DFT results

PET-OMat-S (machine-learned potential) run on FeNiTe₂ (space group #164) finished: volume per atom = 17.8 Å³ per atom
DFT-PBEsol run on AgO (space group #131), Li substitutional on Ag, 25% Li (remark: doubtful: the average over energy may be far from the value at the Fermi level itself, and can even change the other way) finished: density of states within about 0.4 eV of the Fermi energy = 0.337 states/eV per atom
HSE06@PBE run on α-HgI₂, freestanding sheet, 1 layer finished: calculated lowest direct bandgap = 2.862 eV [experiment: bulk HgI2 (P42/nmc): band gap = 2.13 eV]
DFT-PBEsol run on CdZnTe2 (space group P3m1), (11-20) surface, 9.0 Å film (remark: doubtful: it includes the strain energy of another functional's geometry) finished: surface energy = 0.23 J m⁻²
DFT (LDA) run on MgAl, (11-20) film, about 9 Å thick ({110} on the underlying cubic axes), with Pb for the outermost Mg (remark: doubtful) finished: density of states within about 0.2 eV of the Fermi energy = 0.413 states/eV per atom
MACE-MPA-0 (machine-learned potential) run on Li₂BaMgAsPO₈ (space group #143) finished: ΔEf = -2.49 eV/atom
DFT-PBEsol run on AgAl₃ (space group #12), (001) slab, 4.8 Å film finished: density of states within about 0.2 eV of the Fermi energy = 0.367 states/eV per atom
DFT-PBEsol run on VW₂Ge₆ (space group #12) finished: mean nearest-neighbour (NN) distance of germanium for a coordination number of 10 = 2.703 Å
DFT (LDA) run on Ga₂AlAs₂Sb (space group #31), (100) slab, 6.2 Å film finished: VBM depth below vacuum = 5.06 eV
HSE06@PBE run on rock-salt PbSe (space group Fm-3m), (110) surface, 17.5 Å film finished: calculated band gap = 1.12 eV [experiment: bulk PbSe (cubic, Fm-3m): band gap = 0.27 eV (300 K)]
PBE+D3(BJ) run on YCl (space group #166) finished: lattice parameter along the a axis = 3.683 Å, lattice parameter c = 27.96 Å, mass density = 3.772 g/cc, avg. NN distance rNN = 2.760 Å, avg. interlayer spacing = 9.320 Å
PBE+D3(BJ) run on MoReSe₄ (space group #8), freestanding sheet, 1 layer finished: density of states within about 0.2 eV of the Fermi energy = 0.429 states/eV per atom